Calculated properties

1T-SnS$_2$ was studied in PET-OMat-S+D3(BJ) (machine-learned potential), where its orientation-averaged phonon thermal conductivity at 300 K equals 9.523 W/(m K), its phonon thermal conductivity κ$_{ph}$ in the plane normal to c at 300 K equals 13.66 W/(m K), its κ$_L$ along the c axis at 300 K equals 1.247 W/(m K) and its isotopically pure lattice thermal conductivity κ$_{pure}$ at 300 K, averaged over x, y and z equals 9.734 W/(m K). Measurements on SnS2 (P-3m1) find a thermal conductivity of 3.45 W/(m K) (nanostructure, 16 nm, in the basal plane, 295 K, microfabricated thermoelectric measurement platform).
Ga$_3$PAsSb (Imm2) was studied in PBEsol (remark: doubtful), where its orientation-averaged phonon thermal conductivity at 300 K equals 18.79 W/(m K) and its isotopically pure lattice thermal conductivity κ$_{pure}$ at 300 K, averaged over x, y and z equals 19.18 W/(m K).
Ga$_2$Te$_5$ (I4/m) (+2.4% biaxial strain in the (001) plane) was studied in PET-MAD-S 1.6 (machine-learned potential), where its orientation-averaged phonon thermal conductivity at 300 K equals 2.317 W/(m K), its phonon thermal conductivity κ$_{ph}$ in the plane normal to c at 300 K equals 1.968 W/(m K), its κ$_L$ along the c axis at 300 K equals 3.014 W/(m K) and its isotopically pure lattice thermal conductivity κ$_{pure}$ at 300 K, averaged over x, y and z equals 2.354 W/(m K).
cubic VFeSb was studied in PET-OMat-S (machine-learned potential), where its orientation-averaged phonon thermal conductivity at 300 K equals 18.38 W/(m K) and its isotopically pure lattice thermal conductivity κ$_{pure}$ at 300 K, averaged over x, y and z equals 18.51 W/(m K). As measured, it has a thermal conductivity of 13 W/(m K) (half-Heusler, 298 K).
thortveitite-type Sc$_2$Si$_2$O$_7$ (at 3 GPa) was studied in PET-MAD-S 1.6+D3(BJ) (machine-learned potential), where its orientation-averaged phonon thermal conductivity at 300 K equals 8.980 W/(m K) and its isotopically pure lattice thermal conductivity κ$_{pure}$ at 300 K, averaged over x, y and z equals 8.992 W/(m K). When Sc2Si2O7 (C2/m) at ambient pressure is measured, the thermal conductivity is 9.3 W/(m K) (polycrystal, 295 K, steady-state thermoreflectance).
Al$_6$BAs$_7$ (R3m) was studied in PBEsol (remark: doubtful: two programs disagree under PBEsol), where its orientation-averaged phonon thermal conductivity at 300 K equals 19.83 W/(m K), its κ$_L$ along the c axis at 300 K equals 18.09 W/(m K) and its isotopically pure lattice thermal conductivity κ$_{pure}$ at 300 K, averaged over x, y and z equals 19.85 W/(m K).
GeSi$_5$ (I-4m2) was studied in PET-OMAD-S (machine-learned potential), where its orientation-averaged phonon thermal conductivity at 300 K equals 47.41 W/(m K), its phonon thermal conductivity κ$_{ph}$ in the plane normal to c at 300 K equals 52.23 W/(m K), its κ$_L$ along the c axis at 300 K equals 37.76 W/(m K) and its isotopically pure lattice thermal conductivity κ$_{pure}$ at 300 K, averaged over x, y and z equals 51.48 W/(m K).
SnSi$_2$ (I-4m2) was studied in r2SCAN (remark: doubtful: two programs disagree under PBEsol), where its orientation-averaged phonon thermal conductivity at 300 K equals 49.26 W/(m K), its phonon thermal conductivity κ$_{ph}$ in the plane normal to c at 300 K equals 54.37 W/(m K) and its isotopically pure lattice thermal conductivity κ$_{pure}$ at 300 K, averaged over x, y and z equals 55.50 W/(m K).